Experimentally, PbF2 (Fm-3m) has a highest zone-centre phonon of 257 cm⁻¹ (300 K, Raman scattering). Calculations on tetragonal lead fluoride (No. 136) with PBEsol (remark: without LO-TO splitting) yield an ω_max(Γ) of 374 1/cm.
With PBEsol, we obtain for orthorhombic MoHfGe (No. 62) ((100)-plane biaxial strain: +4.5%, cell clamped out of plane) (remark: without LO-TO splitting) an ω_max(Γ) of 257 1/cm.
With SevenNet-l3i5 (machine-learned potential), we obtain for orthorhombic Ni2Al3 (No. 65) (remark: without LO-TO splitting) an ω_max(Γ) of 399 1/cm.
With PET-OMat-S (machine-learned potential), we obtain for monoclinic NiV5 (No. 10) ((001) in-plane biaxial strain of +1%) (remark: without LO-TO splitting) an ω_max(Γ) of 286 1/cm.
Calculations on tetragonal LiCaSb (No. 139) with PET-OMAD-S (machine-learned potential) (remark: without LO-TO splitting) yield an ω_max(Γ) of 308 1/cm.
With PBEsol, we obtain for tetragonal Zn3La2Ca (No. 123) (remark: without LO-TO splitting) an ω_max(Γ) of 170 1/cm.
Calculations on trigonal Pb3Mg3Se5Te (No. 156) (constrained to the Mg3Cd3Se5Te lattice) with PET-OMAD-S (machine-learned potential) (remark: without LO-TO splitting) yield an ω_max(Γ) of 328 1/cm.
With r2SCAN, we obtain for CsYHgF6 (P312) (-1% uniaxial strain along [0001]) (remark: without LO-TO splitting) an ω_max(Γ) of 447 1/cm.
Calculations on rhombohedral copper aluminum ditelluride (No. 160) (uniaxially strained by +1.5% along [1-100]) with PBEsol (remark: without LO-TO splitting) yield an ω_max(Γ) of 360 1/cm.
Calculations on cubic ZnCuGe (No. 216) with HSE06 (remark: without LO-TO splitting) yield an ω_max(Γ) of 201 1/cm.
Calculations on hexagonal TaZr5 (No. 189) with PBEsol (remark: without LO-TO splitting) yield an ω_max(Γ) of 199 1/cm.
Calculations on monoclinic ZrHfSe2Te2 (No. 8) ((100) in-plane biaxial strain of -1.5%) with r2SCAN+D3(BJ) (remark: without LO-TO splitting) yield an ω_max(Γ) of 235 1/cm.